Calculated properties

hexagonal GeSiC2 in P-6m2, Bi replacing Ge (Bi(Ge)), 1 in 9 / r2SCAN+D3(BJ) / calculated widest gap near the Fermi level: 0.916 eV / calculated gap between filled and empty levels: 0.120 eV
rhombohedral SnSiGe2 in R3m / PBE / density: 4.701 g/cm³ / mean distance to the nearest neighbour: 2.489 Å / lattice constant a: 4.172 Å / lattice constant c: 20.53 Å / mean distance from Si to its 4 nearest neighbours: 2.492 Å / mean distance from Ge to its 4 nearest neighbours: 2.561 Å
cubic TiCo2Mn in Fm-3m, (110) slab, 4.0 Å film / revPBE (remark: doubtful: it includes the strain energy of another functional's geometry) / surface energy: 2.28 J/m²
monoclinic Ga2AlN2P in Cm, neutral N monovacancy (V(N)) (site 4 of 4), 24-atom cell, from the pure elements / LDA (remark: doubtful: it includes the strain energy of another functional's geometry) / defect formation energy: 3.33 eV
rhombohedral Zn2NCl in R3m / PBE+D3(BJ) (remark: without LO-TO splitting) / top optical phonon: 584 cm⁻¹
monoclinic NbMoS4 in Cm, freestanding sheet, 2 layers / LDA / density of states within about 0.2 eV of the Fermi level: 0.499 states/eV per atom
tetragonal BaPbSn2O6 in I-42m, (100) slab, 5.8 Å film / PBE / ionization potential: 4.92 eV
monoclinic TaNbO5 in C2/m / SevenNet-l3i5 (machine-learned potential) / energy of mixing from Ta2O5 and Nb2O5 in the Cmmm structure: -1.569 meV/atom
rhombohedral KBe2BO3F2 in R32, neutral Be monovacancy (V(Be)), 36-atom cell / PBEsol / net spin moment of the cell: 1.999 μB / largest spin moment on one atom: 0.520 μB
vacancy-ordered double perovskite Cs2WCl6 in Fm-3m, (111) surface, 12.2 Å film / r2SCAN (remark: doubtful: the average over energy may be far from the value at the Fermi level itself, and can even change the other way) / density of states within about 0.2 eV of the Fermi level: 1.535 states/eV per atom
tetragonal Ru2ZnSi in P4/mmm, Fe replacing Ru (Fe(Ru)), 6.25% Fe / PBEsol / density of states within about 0.4 eV of the Fermi level: 0.717 states/eV per atom / spin polarisation near the Fermi level: -10.31 % / net spin moment of the cell: 3.21 μB / largest spin moment on one atom: 2.302 μB
InOCl in Pmmn, sheet, 2 layers / r2SCAN+rVV10 / electron affinity: 4.95 eV
tetragonal KAg2SbS4 in I-42m, Mn replacing Ag (Mn(Ag)), 1 in 8 / PBE (remark: doubtful: the moment doesn't fit the electron count, so bands are partly filled on this k-mesh) / net spin moment of the cell: 4.25 μB / largest spin moment on one atom: 3.906 μB
rhombohedral TiTaC2 in R-3m, (11-20) slab, 9.3 Å film / WC / work function: 3.84 eV
rhombohedral YLuZn17 in R3m / AM05 / volume: 14.5 Å³ per atom
rhombohedral GaS in R-3m, freestanding sheet, 1 layer / PBE0@PBE / calculated smallest direct gap: 4.167 eV [expt.: GaS (3-layer polytype, R-3m): band gap = 2.55 eV (film, room-temperature photoluminescence)]
ferroelectric LiTaO3 in R3c / PBE / lattice constant a: 5.193 Å / lattice constant c: 13.93 Å / density: 7.226 g/cm³ / mean distance to the nearest neighbour: 1.956 Å / shortest distance between two atoms: 1.929 Å [expt.: a = 5.153, c = 13.78 Å (rhombohedral perovskite), density = 7.454 g/cm³ (R3c)]
monoclinic WMoGe2Si2 in Cm, (010) slab, 4.9 Å film / PBE / work function: 4.64 eV
tetragonal CuAuSn in I4/mmm, (001) slab, 6.5 Å film / PBE / work function: 4.38 eV
B2 TiFe / PET-OMat-S (machine-learned potential) / volume: 12.9 Å³ per atom [expt.: volume = 13.18 Å³/atom (diffraction)]
hexagonal InGaSSe in P-6m2, neutral antisite Se on the S sublattice (Se(S)), 32-atom cell, from the pure elements / MACE-MPA-0+D3(BJ) (machine-learned potential) / defect formation energy: 0.12 eV
cubic GaP, (110) slab, 7.7 Å film / PBE+D3(BJ) / ionization potential: 5.33 eV [expt.: ionisation energy = 6.01 eV ((110) face)]
trigonal Ti3CN2 in P-3m1, neutral N monovacancy (V(N)), 24-atom cell / PBE / density of states within about 0.4 eV of the Fermi level: 0.374 states/eV per atom
Sb2STe2 in R3m, As substituting for Te (6-fold site), 1 in 14 / PBE+D3(BJ) / lattice constant a: 4.124 Å / lattice constant c: 28.83 Å / mean distance from the doped site to its 6 nearest neighbours: 2.972 Å / change in volume per atom: -1.497 %